Calculations on SnGe2Si3N8 in Pm (+1% uniaxial strain along [001]) with PBE yield a unit cell dimension a of 7.920 angstrom, a b-axis lattice constant of 3.065 angstrom, a lattice parameter c of 8.150 angstrom, a calculated density of 4.448 g/cm³, an average distance from each atom to its closest neighbor of 1.790 angstrom and a smallest first-neighbour distance of germanium of 1.828 angstrom.
Calculations on Mo₂VReS₈ in Pmm2 ((010)-plane biaxial strain: -1.2%) with r²SCAN+D3(BJ) yield a unit cell dimension a of 3.145 angstrom, a b-axis lattice constant of 11.92 angstrom, a lattice parameter c of 5.423 angstrom, a calculated density of 5.601 g/cm³, an average distance from each atom to its closest neighbor of 2.359 angstrom and a smallest first-neighbour distance of molybdenum of 2.373 angstrom.
Calculations on Zr5CuPb3 in P63/mcm (+0.5% biaxial strain in the (0001) plane) with PBE yield a unit cell dimension a of 8.828 angstrom, a lattice parameter c of 5.939 angstrom, a calculated density of 9.455 g/cm³, an average distance from each atom to its closest neighbor of 2.871 angstrom, a smallest first-neighbour distance of copper of 2.718 angstrom and a longest Cu bond length in the first coordination shell of 2.970 angstrom.
With PBE, we obtain for CoNi₃GeSi₃ in Pm a unit cell dimension a of 5.262 angstrom, a b-axis lattice constant of 3.277 angstrom, a lattice parameter c of 5.776 angstrom, a calculated density of 6.534 g/cm³, an average distance from each atom to its closest neighbor of 2.296 angstrom and a conventional unit cell angle β of 90.12 deg.
Calculations on Ti₂Zr₂MoC₅ in R3m ((0001)-plane biaxial strain: -1.5%) with PBEsol yield a unit cell dimension a of 3.099 angstrom, a lattice parameter c of 38.95 angstrom, a calculated density of 6.679 g/cm³, an average distance from each atom to its closest neighbor of 2.186 angstrom, a smallest first-neighbour distance of titanium of 2.160 angstrom and a longest Ti bond length in the first coordination shell of 2.175 angstrom.
With r2SCAN, we obtain for CoNi₇Ge₄Si₄ in Pm ((010)-plane biaxial strain: +1%) a unit cell dimension a of 5.233 angstrom, a b-axis lattice constant of 3.319 angstrom, a lattice parameter c of 11.58 angstrom, a calculated density of 7.202 g/cm³, an average distance from each atom to its closest neighbor of 2.294 angstrom and a smallest first-neighbour distance of silicon of 2.247 angstrom.
Calculations on Dy₂Ni₂SiGe₂ in Cmcm with PBE yield a unit cell dimension a of 4.082 angstrom, a b-axis lattice constant of 17.74 angstrom and a lattice parameter c of 6.663 angstrom.
Calculations on PbSe in Cmcm (+1.2% uniaxial strain along [100]) with rev-vdW-DF2 yield a unit cell dimension a of 4.333 angstrom, a b-axis lattice constant of 12.00 angstrom, a lattice parameter c of 4.439 angstrom, a calculated density of 8.236 g/cm³, an average distance from each atom to its closest neighbor of 2.841 angstrom and a smallest first-neighbour distance of lead of 2.841 angstrom. Experiment gives unstrained PbSe (Fm-3m) a density of 8.1 g/cm³ (300 K).
Calculations on T2-V₅B₂Si (+1% [001] uniaxial strain) with r2SCAN yield a unit cell dimension a of 5.747 angstrom, a lattice parameter c of 10.81 angstrom, a calculated density of 5.662 g/cm³, an average distance from each atom to its closest neighbor of 2.178 angstrom, a smallest first-neighbour distance of vanadium of 2.229 angstrom and a longest V bond length in the first coordination shell of 2.704 angstrom. In experiments on unstrained V5B2Si (I4/mcm), a = 5.81, c = 10.79 Å (diffraction).
Calculations on ordered Hf₀.₅Ti₀.₅N in P6̄m2 with PBEsol yield a unit cell dimension a of 3.035 angstrom, a lattice parameter c of 5.236 angstrom, a calculated density of 10.12 g/cm³ and an average distance from each atom to its closest neighbor of 2.171 angstrom.
With PBEsol, we obtain for V₂O₂Se in I4₁md a unit cell dimension a of 5.650 angstrom, a lattice parameter c of 8.975 angstrom, a calculated density of 4.934 g/cm³, an average distance from each atom to its closest neighbor of 1.977 angstrom, a smallest first-neighbour distance of vanadium of 1.873 angstrom and a longest V bond length in the first coordination shell of 1.892 angstrom.
Calculations on InAl7N8 in P3m1 with PBEsol yield a unit cell dimension a of 3.159 angstrom, a lattice parameter c of 20.45 angstrom, a calculated density of 3.907 g/cm³, an average distance from each atom to its closest neighbor of 1.905 angstrom, a smallest first-neighbour distance of indium of 2.055 angstrom and a longest In bond length in the first coordination shell of 2.190 angstrom.
Calculations on WSeTe in P6₃mc ((0001)-plane biaxial strain: +1.5%) with PBE+D3(BJ) yield a unit cell dimension a of 3.438 angstrom, a lattice parameter c of 13.16 angstrom, a calculated density of 9.627 g/cm³, an average distance from each atom to its closest neighbor of 2.612 angstrom, a smallest first-neighbour distance of tungsten of 2.556 angstrom and a longest W bond length in the first coordination shell of 2.724 angstrom.
Calculations on Zr2NCl in P-6m2 (-1.2% biaxial strain in the (0001) plane) with PBE yield a unit cell dimension a of 3.112 angstrom, a lattice parameter c of 7.119 angstrom, a calculated density of 6.450 g/cm³, an average distance from each atom to its closest neighbor of 2.430 angstrom, a smallest first-neighbour distance of zirconium of 2.322 angstrom and a longest Zr bond length in the first coordination shell of 2.322 angstrom.
Calculations on MoAl2 in I4/mmm with PBEsol yield a unit cell dimension a of 3.214 angstrom, a lattice parameter c of 8.745 angstrom, a calculated density of 5.511 g/cm³ and an average distance from each atom to its closest neighbor of 2.669 angstrom.
Calculations on RuPtAgAl in F4̄3m with PBEsol yield a unit cell dimension a of 6.156 angstrom, a calculated density of 12.27 g/cm³ and an average distance from each atom to its closest neighbor of 2.666 angstrom.
With LDA, we obtain for a sheet of ZnIn2S4 a unit cell dimension a of 3.816 angstrom, an average distance from each atom to its closest neighbor of 2.391 angstrom, a z_max − z_min of the atomic positions of 9.287 angstrom, a smallest first-neighbour distance of indium of 2.383 angstrom and a longest In bond length in the first coordination shell of 2.702 angstrom.
Calculations on Ca2FeGe2O7 in P-421m with PBE+U yield a unit cell dimension a of 8.162 angstrom and a lattice parameter c of 5.217 angstrom.
With PBE+D3(BJ), we obtain for AuBr in P4₂/ncm ((001)-plane biaxial strain: +1.2%) a unit cell dimension a of 4.256 angstrom, a lattice parameter c of 12.15 angstrom, a calculated density of 8.358 g/cm³, an average distance from each atom to its closest neighbor of 2.478 angstrom, a smallest first-neighbour distance of bromine of 2.478 angstrom and a longest Br bond length in the first coordination shell of 2.478 angstrom. In experiments on unstrained AuBr (P42/ncm), a = 4.296, c = 12.146 Å (diffraction). In experiments on unstrained AuBr (phase not stated), the density is 7.9 g/cm³.
Calculations on PbSrHfSnO₆ in Pmmm with PBE yield a unit cell dimension a of 4.157 angstrom, a b-axis lattice constant of 5.828 angstrom, a lattice parameter c of 5.838 angstrom, a calculated density of 8.077 g/cm³, an average distance from each atom to its closest neighbor of 2.233 angstrom and a smallest first-neighbour distance of oxygen of 2.056 angstrom.
Calculations on Hf₂ZrTiO₈ in P4̄2m ((001)-plane biaxial strain: -0.5%) with LDA yield a unit cell dimension a of 4.961 angstrom, a lattice parameter c of 5.017 angstrom, a calculated density of 8.394 g/cm³, an average distance from each atom to its closest neighbor of 1.972 angstrom, a smallest first-neighbour distance of titanium of 1.850 angstrom and a longest Ti bond length in the first coordination shell of 1.850 angstrom.
With PBEsol, we obtain for PdAu in R3̄m ((0001)-plane biaxial strain: +0.8%) a unit cell dimension a of 2.840 angstrom, a lattice parameter c of 13.62 angstrom, a calculated density of 15.89 g/cm³, an average distance from each atom to its closest neighbor of 2.800 angstrom, a smallest first-neighbour distance of palladium of 2.800 angstrom and a longest Pd bond length in the first coordination shell of 2.840 angstrom.
Calculations on RuWO₅ in Amm2 with r2SCAN yield a unit cell dimension a of 3.740 angstrom, a b-axis lattice constant of 3.911 angstrom, a lattice parameter c of 12.36 angstrom, a calculated density of 6.702 g/cm³, an average distance from each atom to its closest neighbor of 1.880 angstrom and a smallest first-neighbour distance of ruthenium of 1.870 angstrom.
With PBE+D3(BJ), we obtain for WMo₂S₆ in Cm a unit cell dimension a of 5.464 angstrom, a b-axis lattice constant of 9.464 angstrom, a lattice parameter c of 6.268 angstrom, a calculated density of 6.083 g/cm³, an average distance from each atom to its closest neighbor of 2.401 angstrom and a conventional unit cell angle β of 106.9 deg.